When W4CuAgAl6 in C2/m is calculated with MACE-MPA-0 (machine-learned potential), the volume per atom is 15 Å³ per atom. We ran DFT (PBEsol) on Li2Ga2Se3Te in C2 (-2% biaxial strain in the (010) plane) and found that its volume per atom is 24 Å³ per atom. We ran DFT (LDA) on h-boron nitride (ε_biax = -1.2% in the (0001) plane) and found that its volume per atom is 8 Å³ per atom. Measurements on unstrained BN (P63/mmc) find a volume of 9.04 Å³/atom (diffraction). When Sr3VPO8 in R3m is calculated with PET-OMAD-S (machine-learned potential), the volume per atom is 13 Å³ per atom. When LiCuIn2Se4 in I-42m is calculated with PBE0-1/3, the volume per atom is 25 Å³ per atom. When ScHfNi in P4/nmm is calculated with PET-OMat-S (machine-learned potential), the volume per atom is 20 Å³ per atom. We ran DFT (PBEsol) on kotulskite (palladium monotelluride) and found that its volume per atom is 21 Å³ per atom. In experiments on it, the volume is 21.17 Å³/atom (diffraction). We ran DFT (r2SCAN) on Mn2CoGa in F-43m (ε_biax = +0.8% in the (111) plane) and found that its volume per atom is 13 Å³ per atom. When Zr2N2Te in P63/mmc (at 10 GPa) is calculated with AM05, the volume per atom is 15 Å³ per atom. We ran optB86b-vdW on Ge2BiSbSe5 in R3m and found that its volume per atom is 26 Å³ per atom. We ran DFT (r2SCAN) on InGa2P3 in Cc and found that its volume per atom is 22 Å³ per atom. When In2Ga4PBi5 in P3m1 is calculated with HISS, the volume per atom is 31 Å³ per atom. When SrPtH4 in Immm is calculated with r2SCAN+D3(BJ), the volume per atom is 12 Å³ per atom. We ran DFT (PBEsol) on B2NP in P-4m2 (+1.2% biaxial strain in the (110) plane) and found that its volume per atom is 9 Å³ per atom. When CaTaNO2 in P4mm is calculated with SCAN, the volume per atom is 13 Å³ per atom. When zinc-blende CdS in F-43m is calculated with mBEEF, the volume per atom is 26 Å³ per atom. In the lab, it shows a volume of 24.81 Å³/atom (diffraction). We ran HSE12s+SOC on Mo2Ag2Cu in I4mm (at 8 GPa) and found that its volume per atom is 15 Å³ per atom. When K2InBiCl6 in R3 is calculated with DFT (r2SCAN), the volume per atom is 34 Å³ per atom. When CuBS2 in I-42d is calculated with DFT (LDA), the volume per atom is 13 Å³ per atom. We ran PBEsol+D4 on Al2SSe2 in Imm2 and found that its volume per atom is 23 Å³ per atom. When W2GaC in P6_3/mmc (pressurized to 1.5 GPa) is calculated with revTPSS, the volume per atom is 13 Å³ per atom. When ScAl3N4 in Pm is calculated with SCAN+rVV10, the volume per atom is 11 Å³ per atom. We ran BLYP on NiIn2 in Fm-3m and found that its volume per atom is 22 Å³ per atom. We ran PET-OMat-S (machine-learned potential) on body-centered cubic molybdenum (uniaxially strained by +1% along [110]) and found that its volume per atom is 16 Å³ per atom. Measurements on unstrained Mo (Im-3m) find a volume of 15.58 Å³/atom (diffraction).